When Ti3GaAl2 (C2/m) is calculated with r²SCAN, the volume per atom is 15.8 Å³ per atom.

We ran SOGGA on monoclinic Ru8Ge (C2/m) and found that its density of states N(E) averaged over approximately E_F ± 0.4 eV is 0.927 states/eV per atom.

When tetragonal NbWMo(110) (I4mm) (t_film = 11.2 Å) is calculated with r²SCAN (remark: doubtful), the density of states N(E) averaged over approximately E_F ± 0.2 eV is 0.635 states/eV per atom.

When a sodium substitutional on nickel in tetragonal nickel aluminate (NiAl2O4) (I4_1/amd) (site fraction 1/4) is calculated with r²SCAN, the spin polarization P close to the Fermi level is -100 %, the net μ_spin per cell is 7 μ_B and the largest single-site spin moment (m_max) is 1.844 μ_B.

When a neutral molybdenum interstitial in tetragonal Fr2MoOCl5 (I4mm) (periodic cell with 36 atoms) is calculated with r2SCAN+rVV10 (remark: doubtful: the moment doesn't fit the electron count, so bands are partly filled on this k-mesh), the net μ_spin per cell is 6.136 μ_B and the largest single-site spin moment (m_max) is 1.971 μ_B.

We ran r2SCAN+rVV10 on a 2D form of trigonal Mg2Ga2S2Se3 (P-3m1) (2-layer) and found that its calculated VBM–CBM gap is 1.23 eV.

We ran HSE on MgPdF4 (Cmmm) (remark: doubtful) and found that its calculated direct gap E_g,dir is 1.018 eV.

We ran rVV10 on a neutral aluminum vacancy defect (site 1 of 3) in rhombohedral Al7P4Sb3 (R3) (relative to the pure elements, supercell of 42 atoms) (remark: doubtful: it includes the strain energy of another functional's geometry) and found that its formation energy is 4.16 eV.

When a neutral Al vacancy (next to 8 Al, 2 Cu and 2 Ta) in TaMoCuAl8 (Cm) (33-atom cell) is calculated with r2SCAN-L, the density of states N(E) averaged over approximately E_F ± 0.4 eV is 0.323 states/eV per atom.

We ran GGA-PBEsol on tetragonal Ba2Sr4Bi3O2 (I4/mmm) and found that its density of states N(E) averaged over approximately E_F ± 0.4 eV is 0.575 states/eV per atom.

We ran PBEsol+D3(BJ) on monoclinic Be2ZnTe3(010) (Cc) (t_film = 18.3 Å) and found that its electron affinity χ is 3.45 eV.

We ran r²SCAN on a neutral platinum vacancy defect (site 2 of 4) in triclinic Pt2Cu (P-1) (periodic cell with 36 atoms) and found that its density of states N(E) averaged over approximately E_F ± 0.4 eV is 0.806 states/eV per atom.

When an indium substitutional on tantalum (site 1 of 2) in 6R-tantalum disulfide (site fraction 1/8) is calculated with r2SCAN+rVV10, the density of states N(E) averaged over approximately E_F ± 0.4 eV is 0.420 states/eV per atom.

We ran rigid-ion Morse (force field) on Mg2GeO4 (Fddd) and found that its volume per atom is 11.8 Å³ per atom. In the lab, Mg2GeO4 (Fd-3m) shows a volume of 10.01 Å³/atom (diffraction).

When an indium substitutional on vanadium in monoclinic scandium vanadate (ScVO4) (C2/c) (site fraction 1/4) is calculated with LDA+U, the net μ_spin per cell is 1.999 μ_B and the largest single-site spin moment (m_max) is 0.495 μ_B.

When the (100) surface of Ba3Al2Sn2 (Immm) (9.1 Å film) is calculated with GGA-PBEsol, the workfunction is 2.94 eV.